optB88-vdW run on monoclinic TaNbSi4 (No. 3) finished: DOS within ~0.4 eV of EF = 0.295 states/eV per atom
GGA-PBEsol run on Pb2ZrSnO6 (P4mm) finished: lowest ω_opt(Γ) (< 0 if imaginary) = -63.97 cm⁻¹
MACE-MPA-0 (machine-learned potential) run on rhombohedral Hf3Cr2N5 (No. 166) finished: cell volume per atom = 10.3 Å3/atom
LDA run on orthorhombic Pb2ZrTiO6 (No. 38), uniaxial [100] strain of +2%, laterally clamped finished: mean nearest-neighbor separation = 2.029 Å, shortest Zr–neighbor distance in the first coordination shell = 1.972 Å, maximum distance from Zr to its first-shell neighbors = 2.271 Å
optB88-vdW run on orthorhombic GeSc2Se2Te2 (No. 44) finished: cell volume per atom = 27.1 Å3/atom
PET-OMat-S (machine-learned potential) run on orthorhombic FePtPdNi (No. 47), biaxial ε∥ = -2.4%, (010) plane finished: cell volume per atom = 12.9 Å3/atom
PET-OMAD-S (machine-learned potential) run on tetragonal MgZnO2 (No. 123), biaxial ε∥ = +3%, (001) plane finished: E_strained − E_unstrained = 12.98 meV/atom, average in-plane normal stress (+ tensile, − compressive) = 6.560 GPa
GW (G₀W₀@PBEsol) run on monoclinic SnGeSSe (No. 11), biaxial ε∥ = -1.5%, (001) plane finished: calculated Eg = 0.52 eV
GGA-PBEsol run on trigonal Zn2PCl (No. 156) finished: calculated Eg = 0.00 eV
GGA-PBE run on rhombohedral ScNbCS (No. 160) finished: DOS within ~0.2 eV of EF = 0.305 states/eV per atom, average Fermi velocity = 3.097 10⁵ m/s
GGA-PBEsol run on tetragonal Ru2PtAgAl (No. 107), uniaxial strain ε = +1.5% along [110] finished: mean transverse normal strain = -0.536 %
GGA-PBEsol run on hexagonal PbZnTe2 (No. 187) (remark: doubtful: it includes the strain energy of another functional's geometry) finished: heat of formation = -0.11 eV/atom
GGA-PBE run on TaNbO5 (P21/m) finished: shortest O–neighbor distance in the first coordination shell = 1.880 Å, maximum distance from O to its first-shell neighbors = 2.167 Å
PBE0@PBE run on cubic Tl2TeCl6 (No. 225), uniaxial [001] strain of +2%, laterally clamped finished: calculated Eg = 3.70 eV
r²SCAN run on trigonal TiMo3CN3 (No. 156), biaxial ε∥ = -1.6%, (0001) plane finished: cell volume per atom = 9.8 Å3/atom
GGA-PBE run on NbReS2Te2 (P-6m2) finished: DOS within ~0.2 eV of EF = 0.529 states/eV per atom
GGA-PBEsol run on K5NaSe3 (P-62m) (remark: doubtful) finished: ε∞ (isotropic average) = 4.010, long-wavelength refractive index n∞ averaged over polarisation directions = 2.002
WC run on trigonal YbMn2Sb2 (No. 164), biaxial ε∥ = -1%, (0001) plane finished: calculated Eg = 0.00 eV; vs experiment: unstrained YbMn2Sb2 (P-3m1): band gap = 0.4 eV (single crystal, thermal activation of resistance)
GGA-PBE run on monoclinic Pt3PdGeSi3 (No. 6), biaxial ε∥ = -1%, (100) plane finished: cell volume per atom = 15.6 Å3/atom
PET-OMAD-S (machine-learned potential) run on hexagonal PdSi (No. 194) finished: heat of formation = -0.47 eV/atom; vs experiment: PdSi (Pnma): formation enthalpy = -54 kJ/mol, or -0.28 eV/atom
PET-OMAD-S+D3(BJ) (machine-learned potential) run on monoclinic YSc2Al2N5 (No. 8) finished: bulk modulus = 203 GPa
PBE+D3(BJ) run on monoclinic HfZrSn2S8 (No. 6), biaxial ε∥ = -2%, (001) plane finished: cell volume per atom = 21.9 Å3/atom
r2SCAN+rVV10 run on trigonal BaMg2Bi2 (No. 164) finished: cell volume per atom = 33.9 Å3/atom; vs experiment: volume = 33.63 Å³/atom (diffraction)
GGA-PBEsol run on TiN, uniaxial strain ε = +2% along [001] finished: lowest ω_opt(Γ) (< 0 if imaginary) = 474.8 cm⁻¹